infinite-layer SrCuO2 (space group P4/mmm), (001) in-plane biaxial strain of -0.8%
functional: PET-OMAD-S (machine-learned potential)
cell volume per atom: 13 Å3/atom

Cd2Zn3SSe4 (space group R3m), -1.5% biaxial strain in the (11-20) plane
functional: Stillinger-Weber (force field)
cell volume per atom: 24 Å3/atom

Mg2In3GaO8 (space group R-3m), (11-20) in-plane biaxial strain of -2.4%
functional: r²SCAN
lowest Γ-point phonon frequency excluding acoustic modes (imaginary reported as negative): 86.66 1/cm
mean high-frequency relative permittivity: 3.611
directionally averaged long-wavelength refractive index: 1.900

Pd3AgCu2 (space group P-3m1), +2.4% shear strain between [11-20] and [0001]
functional: PET-OMat-S (machine-learned potential)
strain energy: 1.202 meV/atom
τ_shear: 1.080 GPa

CdHg2ZnTe4 (space group Cm)
functional: MACE-MPA-0 (machine-learned potential)
formation energy from the elements: -0.3 eV atom⁻¹

TiNbTa4 (space group F-43m)
functional: GGA-PBEsol
remark: without LO-TO splitting
highest optical phonon frequency at Γ: 270 1/cm

AgInGeSe4 (space group I-4), +1.5% uniaxial strain along [001]
functional: r²SCAN
cell volume per atom: 27 Å3/atom

MgZnO2 (space group P-3m1), -0.5% [0001] uniaxial strain
functional: PET-OMat-S (machine-learned potential)
strain energy: 0.209 meV/atom
stress along the uniaxial loading direction (positive for tension): -1.324 GPa

Rh7Pt (space group Fm-3m)
functional: GGA-PBEsol
intrinsic resistivity at 300 K: 5 micro-ohm cm

HfSSe (space group C2/m)
functional: rVV10
formation energy from the elements: -1.5 eV atom⁻¹

Ga2Te3 (space group Cc)
functional: GGA-PBEsol
highest Γ-point phonon frequency of the simulation cell: 228.0 1/cm

MgHg5Se4Te2 (space group P3m1)
functional: PET-OMat-S (machine-learned potential)
formation energy from the elements: -0.3 eV atom⁻¹

Pb2Sn2Se2STe (space group Cm)
functional: GGA-PBEsol
remark: without LO-TO splitting
highest optical phonon frequency at Γ: 166 1/cm

ZrAlSe (space group P4/nmm)
functional: DFT-LDA
formation energy from the elements: -0.9 eV atom⁻¹

double perovskite Ba2ScNbO6
functional: GGA-PBEsol
lowest Γ-point phonon frequency excluding acoustic modes (imaginary reported as negative): 81.63 1/cm
average κL at 300 K: 5.929 W/(m K)
isotopically pure lattice thermal conductivity κ_pure at 300 K, averaged over x, y and z: 5.942 W/(m K)

Al5P2As2Sb (space group I-4m2)
functional: HSE
computed minimum direct band gap: 1.636 eV

Y6Al2CrN3 (space group C2/m)
functional: PET-OMat-S (machine-learned potential)
remark: not the ground state
polycrystalline shear modulus in the Voigt-Reuss-Hill approximation: 39.51 GPa
Hill-averaged Young's modulus: 100.6 GPa
highest Γ-point phonon frequency of the simulation cell: 394.8 1/cm
Voigt-Reuss-Hill Poisson ratio ν_VRH: 0.274
longitudinal wave velocity of the polycrystalline aggregate: 5.190 km/s
transverse elastic wave velocity in the polycrystal: 2.898 km/s

CoTlSi (space group P21/m)
functional: mBEEF
D(E) averaged from about 0.2 eV below to about 0.2 eV above EF: 0.555 states/eV per atom

CaYCuGa (space group F-43m)
functional: PET-OMat-S (machine-learned potential)
cell volume per atom: 23 Å3/atom

BCT-zinc(II) oxide
functional: LDA+U
cell volume per atom: 11 Å3/atom
experimental value: ZnO (P63mc): volume 11.90 Å³/atom (298 K, diffraction)

beta-HfMo2O8 (space group C2/c)
functional: HSE
shortest Hf–X distance (X in the first shell): 2.117 Å
longest Hf bond length in the first coordination shell: 2.304 Å

RbLiZrF6 (space group P312)
functional: r²SCAN
formation energy from the elements: -3.7 eV atom⁻¹

thallium metal (space group P63/mmc)
functional: PET-OMAD-S (machine-learned potential)
cell volume per atom: 29 Å3/atom
experimental value: volume 28.04 Å³/atom (5 K, diffraction)

BaBO3 (space group P1), P = 3 GPa
functional: r²SCAN
static relative permittivity: 8

HfRhBi (space group F-43m), on the lattice of HfRhSb
functional: GGA-PBEsol
lowest Γ-point phonon frequency excluding acoustic modes (imaginary reported as negative): 151.4 1/cm
double refraction (ne − no): 0.000

Sr2FeTaO6 (space group Fm-3m)
functional: GGA-PBEsol
remark: not the ground state; without LO-TO splitting
highest optical phonon frequency at Γ: 819 1/cm

Au2In2SnSb (space group R3m)
functional: rev-vdW-DF2
cell volume per atom: 25 Å3/atom

lead diselenide (space group Pnnm)
functional: LC-ωPBE
computed minimum direct band gap: 5.259 eV

NaBiS2 (space group R3m)
functional: r²SCAN
computed band gap: 1.6 eV
experimental value: NaBiS2 (alloy, Fm-3m): band gap 1.4 eV (nanostructure, optical absorption)

hexagonal Mn3Ge
functional: HISS
remark: doubtful
lowest Γ-point phonon frequency excluding acoustic modes (imaginary reported as negative): 84.14 1/cm

Al4N3P (space group P-43m), at 12 GPa
functional: PET-OMat-S (machine-learned potential)
cell volume per atom: 12 Å3/atom

Li2BaTiO4 (space group I-42m)
functional: HSE
lattice parameter a: 5.428 Å
c lattice constant: 7.198 Å
crystal density: 4.120 g/cc
mean NN distance: 1.988 Å